First-principles data

According to PET-MAD-S 1.6+D3(BJ) (machine-learned potential), Na2AgF3 (space group P-3m1) has a lowest zone-centre optic mode frequency (negative when imaginary) of 72.12 cm-1.
According to PET-MAD-S 1.6 (machine-learned potential), Hf10Si6C (space group P-31m) has a lowest zone-centre optic mode frequency (negative when imaginary) of 77.91 cm-1.
According to r²SCAN, AlLaS3 (space group Pm-3m) has an atomic volume of 20.2 Å^3/atom.
At the r²SCAN level, NiPt4Mn3 (space group Cmmm) shows a magnetic moment of 0.00 μ_B/atom.
At the LDA level, Pb4Sc5 (space group C2/m) shows a calculated band gap of 0.00 eV.
At the HSE06+BSE level, wolframite-type MgWO4 (space group P2/c) (-1.5% uniaxial strain along [010], other dimensions held) shows an E_b (lowest direct exciton) of 1.153 eV, a lowest optically allowed excitonic transition energy of 4.056 eV and a refractive index at λ = 589 nm from the Bethe–Salpeter equation of 2.199. In experiments on unstrained MgWO4 (P2/c), the refractive index is 2.2027 (at 633 nm, greatest principal value, prism coupler).
At the PBEsol level, Ga2Co (space group Fddd) shows a ΔH_f of -0.30 eV per atom.
According to AM05, ZnIr2Fe (space group R-3m) (moments at tetrahedral angles) has a maximum site-projected spin moment of 2.471 μ_B.
At the PET-MAD-S 1.6 (machine-learned potential) level, Sr4CaZn (space group P4/mmm) (-1.2% biaxial strain in the (001) plane) shows an atomic volume of 43.7 Å^3/atom.
At the PET-OMat-S (machine-learned potential) level, Pd7Cu (space group Fmmm) shows a ΔH_f of -0.03 eV per atom.
At the evGW0@r²SCAN level, HgAgSI (space group Pmma) (biaxially strained by +2.4% in the (001) plane) shows a calculated direct band gap of 2.670 eV.
According to HSE06, Zr5Al4 (space group P63/mcm) has a ΔH_f of -0.48 eV per atom. When it is measured, the formation enthalpy is -468 kJ/mol (Knudsen effusion).